With WC, we obtain for V2O5 (space group Cm) an average volume per atom of 12 Å3/atom. When V2O5 (Pmmn) is measured, the volume is 12.65 Å³/atom (diffraction).
With vdW-DF2, we obtain for RbKCd2F6 (space group Fm-3m) an average volume per atom of 18 Å3/atom.
Calculations on NiIn4 (space group Ccce) (-1% biaxial strain in the (001) plane) with DFT (PBE) yield an average volume per atom of 23 Å3/atom.
Calculations on Mo2WHfN4 (space group P3m1) (at 5 GPa) with MACE-MPA-0 (machine-learned potential) yield an average volume per atom of 10 Å3/atom.
With DFT (PBEsol), we obtain for ordered Sn0.75Si0.25 (space group P3m1) (under uniaxial strain of -1.5% in the [0001] direction) an average volume per atom of 30 Å3/atom.
With DFT (PBEsol), we obtain for ordered Ga0.25Al0.75N (space group Cm) (Cm chemical order, 42% hetero-pairs) an average volume per atom of 11 Å3/atom.
Calculations on AlGa7P6Sb2 (space group Pm) with DFT (PBEsol) yield an average volume per atom of 22 Å3/atom.
With PET-OMat-S (machine-learned potential), we obtain for GaInSTe (space group Pm) an average volume per atom of 31 Å3/atom.